C6H12Cl4N2O2Sn (P-1): calculated and measured properties

### Volume
| source | value | notes |
|---|---|---|
| r²SCAN+rVV10 | 11.95 Å³/atom | calculated |
| measured | 12.34 Å³/atom | 120 K, diffraction |